Computed values

NaInO₂ (sodium indate) in R3̄m; vdW-DF2; mean atomic volume 13 Å³/atom
monoclinic zinc diarsenide, single point on the r2SCAN geometry; CAM-B3LYP; theoretical Eg 3.3 eV [experiment: band gap = 0.92 eV]
monoclinic gallium(III) oxide; LAK; theoretical minimum direct band gap 3.04 eV [experiment: smallest direct gap = 4.9 eV (β, ARPES)]
chalcopyrite copper indium sulfide; GGA-PBEsol; formation energy -0.5 eV atom⁻¹ [experiment: formation enthalpy = -221.7 kJ/mol]